According to DFT-PBEsol, Sn4Ge2Se3Te3 in P2/m (at 2 GPa) has a cell volume per atom of 25.9 Å³ per atom.
According to DFT-r2SCAN, Ag3Cu2NiBi2 in R3m has a near-Fermi-level density of states (DOS, window half-width ≈ 0.2 eV) of 0.307 states/eV per atom.
According to rVV10, cubic tin ditelluride in Pa-3 (pyrite-type starting structure) (remark: doubtful) has a near-Fermi-level density of states (DOS, window half-width ≈ 0.4 eV) of 0.570 states/eV per atom.
As measured, unstrained HgSe (F-43m) has a volume of 27.98 Å³/atom (diffraction). According to DFT-r2SCAN, HgSe in P3221 (+0.8% uniaxial strain along [1-100]) has a cell volume per atom of 28.0 Å³ per atom.
At the r2SCAN-L level, orthorhombic FeZn3O4 in Amm2 (spin-parallel state) shows a magnetic moment of 0.52 Bohr magnetons per atom.
Measurements on unstrained Zn2GeO4 (R-3) find a band gap of 4.4 eV (powder, diffuse reflectance). According to AM05, willemite-type zinc germanate (under uniaxial strain of -3% in the [0001] direction) has a theoretical direct gap Eg,dir of 2.205 eV.
Experiment gives unstrained AlAs (F-43m) a volume of 22.67 Å³/atom (diffraction). At the GFN1-xTB (tight binding) level, NiAs-type AlAs in P63/mmc (-1% uniaxial strain along [0001]) (remark: doubtful: it relaxed to a cell whose proportions differ from the given one's by over 8%) shows a cell volume per atom of 16.7 Å³ per atom.
At the DFT-r2SCAN level, MnAg3 in Pm-3m (remark: not the ground state) shows an incompressibility of 100 GPa.